formula	space group	system	method	remark	result	measured
Be2MgZn2O5	Cm	-3% equibiaxial strain in (001)	CHGNet 0.3.0 (machine-learned potential)	-	volume 10 Å³/atom	-
MnFePtNi9	P4mm	-1% equibiaxial strain in (110)	SevenNet-0 (machine-learned potential)	-	energy relative to the unstrained cell 2.087 meV/atom; mean in-plane stress, positive in tension -2.931 GPa	-
ordered Mg0.5Zn0.5F2	Cmmm	[010] axis strained uniaxially by -1.6%	PBE	-	energy relative to the unstrained cell 1.530 meV/atom; uniaxial stress, positive in tension -2.584 GPa	-
LiNiO6Br	P312	-	HSEsol	-	theoretical band gap 2.7 eV	-
SnSb2O6	R3	R3 atomic arrangement with 50% mixed pairs	PBEsol0	-	theoretical band gap 3.0 eV	-
zinc-blende MgSe	F-43m	-	PBE	-	formation energy -1.3 eV/atom	MgSe (NaCl type (B1), Fm-3m): formation enthalpy -272 kJ/mol (298 K)
ordered Hf0.75Ti0.25O2	P-4m2	in the unit cell of Hf3ZrO8	r2SCAN	-	mean distance to the nearest neighbour 2.026 Å; mean distance from the Ti site to its 4 nearest neighbours 1.994 Å	-
VWS3Se	P3m1	in the unit cell of TaWS3Se	PBE+D3(BJ)	-	mean distance to the nearest neighbour 2.419 Å; mean distance from the V site to its 6 nearest neighbours 2.379 Å	-
MnTe	P6_3/mmc	at 16 GPa	WC	doubtful: a missing or small moment may come from starting with too little spin, or none	density of states at the Fermi level 0.745 states/eV per atom; mean Fermi velocity 3.783 10⁵ m/s	-
CoCu	P-6m2	-	LAK	doubtful: it includes the strain energy of another functional's geometry	formation energy 0.1 eV/atom	-
MoSTe	-	two-dimensional (2D) nanosheet	PBEsol+D3(BJ)	-	mean electron effective mass 0.65 m_e	-
ordered Sn0.375Ge0.375Si0.25	P3m1	+1% equibiaxial strain in (11-20)	r2SCAN	-	density of states within about 0.2 eV of the Fermi level 0.038 states/eV per atom	-
Na2PdBr3Cl	Amm2	-	PBEsol	-	mean electron effective mass 0.61 m_e	-
Sr3Ti2RuO9	P4/mmm	-	LDA	doubtful: it includes the strain energy of another functional's geometry	formation energy -3.1 eV/atom	-
SnGeSeTe	P4/mmm	-	LDA	-	volume 26 Å³/atom	-
Pd2CdAl3	Fmm2	-	PET-OMat-S (machine-learned potential)	-	shear modulus (Hill average) 16.32 GPa; Young's modulus (Hill average) 46.07 GPa	-
Zr2CO	R-3m	at 7.5 GPa	LDA	-	volume 12 Å³/atom	-
SrHfH6	R-3m	-	revPBE	doubtful: it includes the strain energy of another functional's geometry	formation energy -0.1 eV/atom	-
SnBiSbTe4	I-4m2	-	PBE+SOC	doubtful: it includes the strain energy of another functional's geometry	formation energy -0.1 eV/atom	-
B1 LiH	-	-	PBE+D3(BJ)	-	theoretical band gap 2.9 eV	-
Ga2AlP3	I-4m2	+0.5% uniaxial strain along [100]	GFN1-xTB (tight binding)	-	volume 22 Å³/atom	-
Si2CGe	Pm	[001] axis strained uniaxially by +2.4%	PET-OMat-S (machine-learned potential)	-	volume 16 Å³/atom	-
In3AlSb2As2	C2	+1.6% biaxial strain in the (100) plane	r2SCAN	-	lattice constant a 13.70 Å; lattice constant b 6.336 Å; lattice constant c 6.327 Å; density 5.195 g/cm³; mean distance to the nearest neighbour 2.609 Å; shortest distance from In to its first shell of neighbours 2.667 Å	-
rock-salt TlI	-	-	HSE06	-	theoretical smallest direct gap 2.435 eV	TlI (Cmcm): band gap 2.8 eV
Zn3S2Se	P3m1	+2.4% equibiaxial strain in (11-20)	PBE	-	hole mass (harmonic mean over directions) 0.320 m_e; energy relative to the unstrained cell 9.022 meV/atom; mean in-plane stress, positive in tension 2.892 GPa	-
ordered BeSe0.75S0.25	P-43m	-3% equibiaxial strain in (111)	LDA	doubtful	lowest optical phonon at the zone centre (negative if imaginary) 137.0 cm⁻¹	-
Ni3Tl2S2	R-3m	-	PBEsol	-	volume 17 Å³/atom	-
hexagonal perovskite CsMgCl3	-	[0001] axis strained uniaxially by -0.75%	HSE03	-	theoretical smallest direct gap 6.230 eV	unstrained CsMgCl3 (P63/mmc): band gap 8.5 eV
γ-Mg2GeO4	-	+1% equibiaxial strain in (110)	rigid-ion Morse (force field)	-	volume 11 Å³/atom	unstrained Mg2GeO4 (Fd-3m): volume 10.01 Å³/atom (diffraction)
CuPt-ordered GaP0.5As0.5	-	-	PBE	doubtful: it includes the strain energy of another functional's geometry	formation energy -0.4 eV/atom	-
ZnTe	P6_3mc	-	PBEsol	-	volume 28 Å³/atom	ZnTe (F-43m): volume 28.22 Å³/atom (diffraction)
La3MnSnO8	Cmcm	-	PBE+U	-	formation energy -3.0 eV/atom	-